{"compound": "ZrSiO4", "space_group": "I41/amd, tetragonal", "system": "+3% biaxial strain in the (110) plane", "method": "r2SCAN+D3(BJ)", "remark": "without LO-TO splitting", "highest zone-center phonon [cm-1]": 975, "experiment": "unstrained ZrSiO4 (zircon, tetragonal, I41/amd): highest zone-centre phonon = 1008 cm⁻¹ (Raman spectroscopy)"}
{"compound": "Ga5P2Sb3", "space_group": "I-4m2", "system": "on the lattice of Al5P2Sb3", "method": "DFT-PBEsol", "remark": "without LO-TO splitting", "highest zone-center phonon [cm-1]": 324}
{"compound": "ordered HgSn0.25Ge0.75S", "space_group": "P3m1, trigonal", "method": "DFT-PBEsol", "remark": "without LO-TO splitting", "highest zone-center phonon [cm-1]": 232}
{"compound": "GaZnPO", "space_group": "Pca21, orthorhombic", "method": "DFT (r2SCAN)", "remark": "without LO-TO splitting", "highest zone-center phonon [cm-1]": 496}
{"compound": "τ-AlMn", "system": "-0.5% uniaxial strain along [100]", "method": "BEEF-vdW", "remark": "without LO-TO splitting", "highest zone-center phonon [cm-1]": 330}
{"compound": "GaAu3Ca2", "space_group": "Pmm2, orthorhombic", "method": "DFT (r2SCAN)", "remark": "without LO-TO splitting", "highest zone-center phonon [cm-1]": 206}
{"compound": "Be2C3", "space_group": "Pnnm, orthorhombic", "system": "+3.6% uniaxial strain along [010], other dimensions held", "method": "DFT (r2SCAN)", "remark": "without LO-TO splitting", "highest zone-center phonon [cm-1]": 1847}
{"compound": "AlCuScLi", "space_group": "F-43m, cubic", "system": "on the lattice of LiScAuAl", "method": "MACE-MPA-0 (machine-learned potential)", "remark": "without LO-TO splitting", "highest zone-center phonon [cm-1]": 357}